DFT results

According to r²SCAN, TiTa2WN4 (P3m1) has a lattice constant a of 2.903 Å and a lattice constant c of 11.36 Å.
At the GGA-PBEsol level, FeMn6Pd (Pmm2) shows a lattice constant a of 2.505 Å, a lattice constant b of 7.997 Å, a lattice constant c of 4.325 Å, a density of 9.426 g/cm³, a mean distance to the nearest neighbour of 2.418 Å and a mean distance from Fe to its 12 nearest neighbours of 2.498 Å.
At the r²SCAN level, a Mg dopant on an Al site (MgAl) (site 2 of 3) in Ga2Al3AsSb4 (P1) (1 in 12) shows a lattice constant a of 4.282 Å, a lattice constant b of 6.082 Å, a lattice constant c of 11.39 Å, a mean distance from the doped site to its 4 nearest neighbours of 2.710 Å and a change in volume per atom of 0.579 %.
At the HSE level, a Mn dopant on a Nb site (MnNb) in fergusonite lutetium orthoniobate (25% Mn) shows a lattice constant a of 7.333 Å, a lattice constant b of 10.92 Å, a lattice constant c of 5.155 Å, a mean distance from the doped site to its 4 nearest neighbours of 1.700 Å and a change in volume per atom of -0.621 %.
According to r²SCAN, a P dopant on a C site (PC) (next to 3 Hf, 2 Nb and 1 Ta) in Hf3Ta2NbC6 (P-1) (1 in 12) has a lattice constant a of 3.250 Å, a lattice constant b of 5.649 Å, a lattice constant c of 8.598 Å, a mean distance from the doped site to its 6 nearest neighbours of 2.434 Å and a change in volume per atom of 3.618 %.
According to GGA-PBEsol, a Te dopant on a Cl site (TeCl) in GdBi2O4Cl (P4/mmm) (1 in 4) has a lattice constant a of 3.873 Å, a lattice constant c of 9.043 Å, a mean distance from the doped site to its 20 nearest neighbours of 3.602 Å and a change in volume per atom of 2.166 %.
Experimentally, Ti2Pd (I4/mmm) has a = 3.09, c = 10.04 Å (C11b). At the r²SCAN level, MoSi2-type Ti2Pd (I4/mmm) shows a lattice constant a of 3.101 Å and a lattice constant c of 9.939 Å.
When Y (P63/mmc) is measured, a = 3.648, c = 5.732 Å (literature value to which the La-Y film series was scaled). At the r²SCAN level, hcp yttrium shows a lattice constant a of 3.684 Å and a lattice constant c of 5.688 Å.